Computed values

formula	space group	system	method	result	measured
lead bismuth oxybromide (PbBiO2Br)	P4/mmm	-	HSE06	calculated E_g (direct) 1.94 eV	PbBiO2Br (alloy, I4/mmm): band gap 2.47 eV (optical absorption edge)
NiTc2O5 (nickel technetium oxide)	Cc	-	r²SCAN+U	ρ 6.35 g/cm^3	-
CrWN2 (chromium tungsten nitride)	Cmcm	-	r2SCAN	volume 10 Å3/atom	-
thorium nitride iodide (ThNI)	P4/nmm	-	r²SCAN+rVV10	ρ 7.92 g/cm^3; formation energy ΔE_cp relative to the most competing phases -370 meV per atom; crystal binding energy relative to isolated atoms 6.29 eV/atom	-
rhombohedral gadolinium oxyfluoride	-	-	r2SCAN	maximum on-site magnetic moment 6.87 μB; magnetic polarization J 0.00 T; energy of the lowest non-ferromagnetic order relative to the ferromagnetic state -3 meV per magnetic atom	-
vanadium(III) bromide (VBr3)	P63/mcm	-	r²SCAN+U	ρ 3.91 g/cm^3; formation energy ΔE_cp relative to the most competing phases 29 meV per atom	VBr3 (R-3): density 4.2 g/cm³ (293 K, pyknometry)
LiEuF3 (lithium europium fluoride)	Pm-3m	-	r²SCAN+U, with Eu²⁺ and U = 5 eV	r2SCAN+U energy of the lowest unoccupied 4f state 14.7 eV; uppermost filled 4f level position calculated with r2SCAN + Hubbard U 3.8 eV	-
AgBr	F-43m	-	r2SCAN	formation energy -0.4 eV/atom	AgBr (Fm-3m): formation enthalpy -100.37 kJ/mol (298 K)
Cs3Cd2F7 (cesium cadmium fluoride)	P4/mmm	-	r²SCAN+rVV10	volume 19 Å3/atom	-
Na3VCl6 (sodium vanadium chloride)	P21/c	-	r²SCAN+rVV10	net magnetic moment μ 0.0 μB/atom	-
TlCr2RuO8 (thallium chromium ruthenium oxide)	C2/m	-	r2SCAN	maximum on-site magnetic moment 0.66 μB; magnetic polarization J 0.00 T; energy of the lowest non-ferromagnetic order relative to the ferromagnetic state -3 meV per magnetic atom	-
Ca2CoFeO6	P-1	-	r²SCAN+U	formation energy -2.0 eV/atom	-
Na5InS4 (sodium indium sulfide)	P21212	-	r2SCAN	ρ 2.44 g/cm^3; crystal binding energy relative to isolated atoms 3.16 eV/atom	-
TiVO2 (titanium vanadium oxide)	R-3m	nonmagnetic calculation	PBE	ρ 5.74 g/cm^3; crystal binding energy relative to isolated atoms 6.08 eV/atom; DOS at E_F 1.11 per eV per atom	-
PaF5	P4/nbm	-	r²SCAN+rVV10	ρ 7.64 g/cm^3; formation energy ΔE_cp relative to the most competing phases -191 meV per atom; crystal binding energy relative to isolated atoms 5.88 eV/atom	PaF5 (tetragonal, I-42d): density 6.28 g/cm³
Li4BN2(N3)	P4/mmm	-	r²SCAN+rVV10	ρ 1.48 g/cm^3; formation energy ΔE_cp relative to the most competing phases 60 meV per atom; crystal binding energy relative to isolated atoms 4.31 eV/atom	-
CsKCrO4 (cesium potassium chromium oxide)	P3m1	-	r2SCAN	relative mass loss Δm/m_0 for the first O2 release step 2.4 %	-
BaPtF6	R-3	-	HSE06	calculated E_g 4.9 eV	-
CrS	C2/c	-	r2SCAN	net magnetic moment μ 0.0 μB/atom	-
Li2ZnF4 (lithium zinc fluoride)	Imma	-	r2SCAN	formation energy -2.9 eV/atom	-
BaCo2Se4 (barium cobalt selenide)	I4/m	-	r2SCAN	maximum on-site magnetic moment 1.84 μB; magnetic polarization J 0.00 T; abs((N_↑ − N_↓)/(N_↑ + N_↓)) at E_F 0.0 %; energy of the lowest non-ferromagnetic order relative to the ferromagnetic state -168 meV per magnetic atom	-
Y2CI2	P-3m1	-	r²SCAN+rVV10	volume 27 Å3/atom	-
Sc5MnSi2 (scandium manganese silicide)	Cmcm	-	PBE	ρ 3.53 g/cm^3; formation energy ΔE_cp relative to the most competing phases 96 meV per atom; crystal binding energy relative to isolated atoms 4.64 eV/atom; DOS at E_F 0.92 per eV per atom	-
Ra3As2S8	C2/c	-	G0W0 with spin-orbit coupling	calculated E_g 3.1 eV	-
calcium ferrate(IV) (CaFeO3)	R3	-	r²SCAN+U	volume 12 Å3/atom	-
MnTcBr6 (manganese technetium bromide)	P312	-	r²SCAN+U+rVV10	formation energy -0.8 eV/atom	-
Rb3NbO2(O2)2	P1	-	r2SCAN	ρ 3.81 g/cm^3; crystal binding energy relative to isolated atoms 4.42 eV/atom	-
YZrN2 (yttrium zirconium nitride)	R-3m	-	derived from r²SCAN and from the RPA on formation and cohesion (on PBE's orbitals)	shift in formation energy E_f due to the RPA correction 0.10 eV/atom	-
potassium aluminum carbonate hydroxide (KAl(CO3)(OH)2)	Cmcm	-	r2SCAN	high-frequency dielectric constant ε_∞ (r2SCAN) 2.43	-
dicalcium plumbide (Ca2Pb)	Fm-3m	-	r²SCANh	r2SCANh band gap 1.26 eV	Ca2Pb (Pnma): band gap 0.46 eV (temperature dependence of resistivity)
Li2NiMnO4 (lithium nickel manganese oxide)	P1	-	PBE	ρ 4.62 g/cm^3; formation energy ΔE_cp relative to the most competing phases 82 meV per atom; crystal binding energy relative to isolated atoms 4.67 eV/atom	-
CuFeF6	P21/c	-	r²SCAN+U	ρ 4.09 g/cm^3	-